Sc3NiZn2 (P4/mmm) by vdW-DF-cx -> mean density of states in a window of roughly ±0.2 eV centred on E_F 0.758 states/eV per atom
Rb2TiBrCl5 (#107) by GLLB-SC -> calculated E_g^dir 3.493 eV
ordered ZnSe0.2Te0.8 (#82) by DFT-PBEsol -> a-axis length 9.458 Å, c 5.981 Å, ρ 5.688 g/cm³, average distance from each atom to its closest neighbor 2.540 Å
MnHg3Se4 (P-43m), +1% biaxial strain in the (111) plane by DFT-PBEsol (remark: doubtful: the differences between the cells may be largely numerical noise or rounding) -> orbital moment of the most magnetic element 0.012 μ_B
MgBeMn2Te4 (#8), +4.5% uniaxial strain along [010], other dimensions held by DFT-HSE06 -> hole eff. mass (directional harmonic avg.) 0.535 m_e, maximum local spin moment 4.531 μ_B
Np2S5 (#137) by PET-OMat-S (machine-learned potential) -> K_0 78 GPa
PtAlIn (#129), +0.75% uniaxial strain along [100] by DFT-r2SCAN -> c 6.240 Å, ρ 9.574 g/cm³, average distance from each atom to its closest neighbor 2.627 Å, minimum distance from Al to its nearest neighbors 2.542 Å, d_max from Al to its first coordination shell 2.552 Å, strain averaged over the two transverse directions -0.268 %
Pt2In (#194), at 10 GPa by r²SCAN+SOC -> volume per atom 16.1 Å^3/atom
HgMg2S2Te (#156), +1% uniaxial strain along [0001] by DFT-HSE06 -> calculated bandgap 0.36 eV
ordered GaTe0.5Se0.5 (#187), P-6m2 order with 33% unlike pairs by GW (G0W0 from r²SCAN) -> calculated bandgap 1.36 eV; vs lab value: GaTe0.5Se0.5 (alloy, monoclinic, C2/m): band gap 1.8 eV (nanostructure, photoluminescence)
MgAl2Se4 (#166) by r²SCAN+D3(BJ) -> electron band mass 0.20 m_e
AgCd2AlS4 (#39) by DFT-HSE06 -> volume per atom 23.4 Å^3/atom
Sr2OTe (#129), at 2 GPa by DFT-HSE06 -> calculated E_g^dir 2.745 eV, median of the optical transition energies 6.627 eV
Ca4Cu8PbGeAs6 (#121) by PET-OMAD-S (machine-learned potential) (remark: without LO-TO splitting) -> highest-frequency Γ mode without LO–TO splitting 254 cm^-1
AgCu2Sn4 (C2/m) by DFT-PBEsol -> wavenumber of the lowest-lying optical phonon at the Brillouin zone centre (negative if imaginary) 59.91 cm^-1
ordered Ba0.5Ca0.5AgAs (#164), -1.5% uniaxial strain along [11-20] by DFT-HSE06 -> volume per atom 24.8 Å^3/atom
ordered In0.4Al0.6P (#160), -1% biaxial strain in the (0001) plane by GFN1-xTB (tight binding) -> strain energy per atom 1.928 meV/atom, mean in-plane stress σ_∥ (positive = tensile) -1.337 GPa
orthorhombic ZnSiN2 (Pna21) by DFT-r2SCAN -> hole eff. mass (directional harmonic avg.) 1.178 m_e
Ca3CuN2O (P4/mmm) by SevenNet-l3i5 (machine-learned potential) -> K_0 77 GPa
C42H24N16S2 (P-1) by HSE06+D3(BJ) -> E_form 0.17 eV per atom
Hf2ZrSnS8 (#1), at 1 GPa by evGW@r²SCAN -> calculated bandgap 1.63 eV
4H-SnS2, -1% uniaxial strain along [11-20] by DD-r²SCANH -> calculated E_g^dir 2.808 eV, median of the optical transition energies 6.917 eV; vs lab value: unstrained SnS2 (CdI2 type, P-3m1): smallest direct gap 2.88 eV (single crystal, forbidden direct transitions, optical absorption)
CaRuPb2O6 (#148), R-3 order with 50% unlike pairs by DFT-r2SCAN -> E_form -1.54 eV per atom
RuTa3 (#11) by r²SCAN+rVV10 -> mean density of states in a window of roughly ±0.2 eV centred on E_F 0.577 states/eV per atom